* C6H6N2O2S (space group P-1): r²SCAN+rVV10 enthalpy of formation -0.21 eV/atom
* Ca3MgAl16 (space group Pm): SevenNet-l3i5 (machine-learned potential) enthalpy of formation -0.09 eV/atom
* Ca2PbO3 (space group P-3m1): HSE06 (remark: doubtful) average electron effective mass 0.95 m0
* Li2MnSiSe4 (space group I-42m), +2.25% equibiaxial strain in (001): PBEsol V/N 22.9 A^3/atom
* CaInF6 (space group Fm-3m): r²SCAN V/N 20.2 A^3/atom
* Ti2FeIr2CuGa2 (space group P-4m2): MACE-MPA-0 (machine-learned potential) second-order elastic constant C44 91.23 GPa, νH 0.378, longitudinal wave speed cL in a polycrystal 4.966 km/s, aggregate shear-wave velocity VS 2.200 km/s, Debye temperature derived from elastic moduli 308.7 K
* K2NaYCl6 (space group R-3), -3% equibiaxial strain in (0001): SevenNet-0 (machine-learned potential) energy relative to the unstrained structure 5.392 meV atom⁻¹, mean in-plane normal stress in the tension-positive convention -0.914 GPa
* Ca5Au4Ga (space group P4/mmm): SevenNet-0 (machine-learned potential) shear modulus (VRH average) 16.58 GPa, VRH Young's modulus 44.46 GPa, second-order elastic constant C11 65.81 GPa, second-order elastic constant C12 36.43 GPa, second-order elastic constant C13 37.28 GPa, second-order elastic constant C33 65.33 GPa
* Ca3RhO6 (space group Fm-3m): MACE-MPA-0 (machine-learned potential) (remark: without LO-TO splitting) ω_max(Γ) 770 cm^-1
* Mo2W5 (space group R-3m): HSE06 lowest optical phonon frequency at Γ (imaginary shown as negative) 150.7 cm^-1
* In3ScO6 (space group R-3), under +5.4% shear between [11-20] and [0001]: r²SCAN average electron effective mass 0.27 m0
* Hf4Mo (space group R-3m): HSE06 density of states within about 0.2 eV of the Fermi energy 0.571 states/eV per atom
* Rh5Cu2 (space group Immm), uniaxial strain ε = +2.4% along [001]: SCAN+rVV10 (remark: doubtful: the average over energy may be far from the value at the Fermi level itself, and can even change the other way) density of states within about 0.2 eV of the Fermi energy 1.231 states/eV per atom
* ScInSi2O7 (space group Imma), -3% equibiaxial strain in (001): MGGAC computed lowest direct band-gap energy E_dir 4.520 eV
* V2O5 (space group C2/c), using the Ta2O5 cell parameters: HSE06 computed E_gap 2.56 eV; vs experiment: unstrained V2O5 (orthorhombic Pmmn): optical gap = 2.11 eV (powder, 300 K, UV-vis diffuse reflectance)
* MgZn3Se4 (space group Cm): PET-OMat-S (machine-learned potential) shear modulus (VRH average) 23.10 GPa, VRH Young's modulus 60.46 GPa, νH 0.308, longitudinal wave speed cL in a polycrystal 4.281 km/s, aggregate shear-wave velocity VS 2.253 km/s, Debye temperature derived from elastic moduli 258.4 K